DFT results

Ti₅InSb₂(001) surface (I4/mcm)
functional: r2SCAN
work function: 3.69 eV

Ni₃ZnC (Pm3̄m)
functional: PBEsol
shear modulus: 65 GPa
Young's modulus: 178 GPa

Ba₂GeTe₂Se₂(101̄) surface (P2₁/m)
functional: r2SCAN+rVV10
surface energy: 0.31 J/m²

Mg₄VO₅ (R3̄m)
functional: r2SCAN+U
largest atomic moment: 2.17 μB
magnetisation: 0.00 T
lead of parallel spins over the best other order: -284 meV per magnetic atom

zinc-blende mercury telluride(100) surface
functional: PBEsol
surface energy: 0.18 J/m²

GaSI (Pca2₁)
functional: r2SCAN+rVV10
shear modulus: 13 GPa
Young's modulus: 30 GPa

Cu₃Co₃Te₂O₁₂ (I2₁3)
functional: r2SCAN+U
bulk modulus: 162 GPa

ZrPt₆Ga (P4/mmm)
functional: anisotropic Eliashberg theory in r2SCAN
superconducting temperature by anisotropic Eliashberg theory in r2SCAN: 0.0 K

Y₃CuSnSe₇ (P6₃)
functional: HSE06
theoretical least direct gap: 1.96 eV

YCu3Cr4O12 (Im-3), element: O, hole: whole
functional: r2SCAN+U, with a whole hole
remark: may be 1 to 2 eV off in a magnet with no gap
first inflection of the O K edge in r2SCAN+U: 529.3 eV
first peak of the O K edge in r2SCAN+U: 529.8 eV
tallest peak of the O K edge in r2SCAN+U: 543.5 eV

rock-salt cadmium sulfide
functional: HSE06+D3
highest vibration at Γ, without the longitudinal shift, in HSE06: 155 cm⁻¹
scattering efficiency of the strongest Raman line above 50 cm⁻¹ in HSE06: 0.0 10⁻⁹ per cm and steradian
scattering efficiency of all the Raman lines above 50 cm⁻¹, longitudinal ones aside, in HSE06: 0.0 10⁻⁹ per cm and steradian
experiment: CdS (F-43m): highest zone-centre phonon = 246 cm⁻¹ (film, 4.1 nm, 100 K, in situ resonant Raman)

Ca₂ZrO₄ (Pbam), temperature: 300
functional: Boltzmann equation in PET-MAD, on a structure that the potential relaxed and DFT didn't
share of the lattice thermal conductivity that is tunnelling between modes at 300 K by the Boltzmann equation in a learned potential: 6.42 %
share of the heat-carrying phonons' scattering that is by four-phonon collisions at 300 K by the Boltzmann equation in a learned potential: 6.0 %
free path beyond which half of the heat is carried at 300 K by the Boltzmann equation in a learned potential: 17.1 nm
lattice thermal conductivity along a at 300 K by the Boltzmann equation in a learned potential: 6.27 W/(m K)
lattice thermal conductivity along b at 300 K by the Boltzmann equation in a learned potential: 5.39 W/(m K)
lattice thermal conductivity along c at 300 K by the Boltzmann equation in a learned potential: 12.17 W/(m K)